Computed values

Within r2SCAN, the Ag-Cu compound AgCu [P4/mmm] is found to have a V/N of 14 Å3/atom.
Within HISS, the Ti-Nb-Ni compound Ti$_2$NbNi [P4/mmm] (remark: doubtful: it relaxed to a cell whose proportions differ from the given one's by over 8%) is found to have a frequency of the lowest Γ-point optical mode (negative values denote imaginary frequencies) of 136.5 cm⁻¹.
Within HSE06, W3Mn [Cmmm] (remark: doubtful) is found to have a frequency of the lowest Γ-point optical mode (negative values denote imaginary frequencies) of 79.62 cm⁻¹.
Ba2CaSeO6 [Fm-3m] (on the lattice of Ba2SrSeO6) was studied in r2SCAN, where its mean nearest-neighbor separation equals 2.117 Å and its average Ca-site bond length (6 nearest neighbors) equals 2.350 Å.
Within HISS, ordered Hg$_{0.5}$Zn$_{0.5}$Se [P6$_3$mc] is found to have a calculated band gap of 1.1 eV.
HfRu2B2 [I4/mmm] (at 4 GPa) was studied in HSE06, where its D(E) averaged from about 0.2 eV below to about 0.2 eV above E$_F$ equals 0.345 states/eV per atom.
In$_2$GaAl$_2$Sb$_5$ (indium gallium aluminum antimonide) [R3m] was studied in PET-OMat-S (machine-learned potential), where its bulk modulus K equals 42 GPa.
Within HSEsol, elpasolite-type Cs$_2$KAgF$_6$ (remark: doubtful: a missing or small moment may come from starting with too little spin, or none) is found to have a D(E) averaged from about 0.2 eV below to about 0.2 eV above E$_F$ of 1.015 states/eV per atom.
Within r2SCAN, the Nb-Ga compound NbGa [Cmcm] (ε$_{biax}$ = -0.5% in the (010) plane) is found to have a cell length a of 3.525 Å, a unit-cell edge length b of 9.960 Å, a unit cell dimension c of 3.729 Å, a density ρ of 8.252 g/cm^3, a mean nearest-neighbor separation of 2.537 Å and a minimum first-shell coordination distance d$_{min}$ of Nb of 2.639 Å.
Within r2SCAN+D3(BJ), HfSnS$_2$Te$_2$ [P3m1] (remark: without LO-TO splitting) is found to have a highest optical phonon frequency at Γ of 299 cm⁻¹.
Ti [P6/mmm] (uniaxial strain ε = +2.4% along [1$\bar{1}$00]) was studied in spline MEAM (force field) (remark: without LO-TO splitting), where its highest optical phonon frequency at Γ equals 217 cm⁻¹.
Within MS-PBEl, the Nb-Rh-Au compound Nb$_6$RhAu [Pm$\bar{3}$] is found to have a D(E) averaged from about 0.4 eV below to about 0.4 eV above E$_F$ of 0.987 states/eV per atom and an excess enthalpy over a mechanical mixture of Pm$\bar{3}$n Nb$_3$Rh and Pm$\bar{3}$n Nb$_3$Au of -0.199 meV atom⁻¹.
the V-Cr-Pt compound VCrPt$_4$ [Pmmm] (uniaxial strain ε = +3% along [010]) was studied in r2SCAN (remark: doubtful), where its D(E) averaged from about 0.2 eV below to about 0.2 eV above E$_F$ equals 0.764 states/eV per atom, its near-E$_F$ spin polarization equals 22.17 %, its largest atomic spin magnetic moment equals 2.926 μ_B, its E$_{strain}$ equals 7.362 meV atom⁻¹ and its uniaxial normal stress (compression negative) equals 5.462 GPa.
Within r2SCAN, ordered SrS$_{0.25}$Se$_{0.75}$ [P4/mmm] is found to have a hole effective mass (harmonic mean over directions) of 0.492 m_e, a polycrystalline shear modulus in the Voigt-Reuss-Hill approximation of 31.08 GPa, a polycrystalline Young's modulus (Hill) of 76.22 GPa, a C11 of 85.57 GPa and a C12 of 37.43 GPa.
Within PBEsol, MgZnCd$_2$Te$_3$Se [Cm] is found to have a bulk modulus K of 44 GPa.
Within optPBE-vdW, Cd$_4$Zn$_4$S$_5$Se$_3$ [R3m] is found to have a calculated minimum direct band gap of 0.700 eV.
Y3SeS2 [P-3m1] was studied in PET-OMAD-S (machine-learned potential), where its polycrystalline shear modulus in the Voigt-Reuss-Hill approximation equals 38.82 GPa, its polycrystalline Young's modulus (Hill) equals 101.9 GPa, its C11 equals 141.1 GPa, its C12 equals 49.61 GPa, its C13 equals 79.08 GPa and its C33 equals 117.4 GPa.
Within optB86b-vdW, InAl$_3$N$_3$As [R3m] (ε$_{biax}$ = +0.75% in the (0001) plane) is found to have a calculated band gap of 0.0 eV.
Co$_3$InC (cobalt indium carbide) [Pm$\bar{3}$m] was studied in HSE06 (remark: doubtful: the cells may be in different spin or electronic states, so their differences needn't come from the stated change), where its D(E) averaged from about 0.4 eV below to about 0.4 eV above E$_F$ equals 0.355 states/eV per atom and its highest Gamma-point phonon wavenumber of the calculated cell equals 709.0 cm⁻¹.
NbO (niobium oxide) [Pm$\bar{3}$m] was studied in LAK, where its D(E) averaged from about 0.2 eV below to about 0.2 eV above E$_F$ equals 0.331 states/eV per atom.
Within r2SCAN, the Hf-Nb-Zn-In compound Hf$_4$Nb$_4$ZnIn [Cmmm] is found to have a D(E) averaged from about 0.2 eV below to about 0.2 eV above E$_F$ of 0.933 states/eV per atom.
ordered Rb$_{0.5}$K$_{2.5}$P [P3m1] (ε$_{biax}$ = -0.75% in the (0001) plane) was studied in PBEsol, where its E$_{strain}$ equals 0.472 meV atom⁻¹ and its average of the two in-plane principal stresses (tension taken as positive) equals -0.293 GPa.
Within MS1, ZrNi$_2$Si$_2$ (zirconium nickel silicide) [I4/mmm] is found to have a V/N of 13 Å3/atom. When it is measured, the volume is 13.61 Å³/atom (diffraction).
Within r2SCAN-L, YSbSe [I4/mmm] is found to have a calculated band gap of 0.0 eV.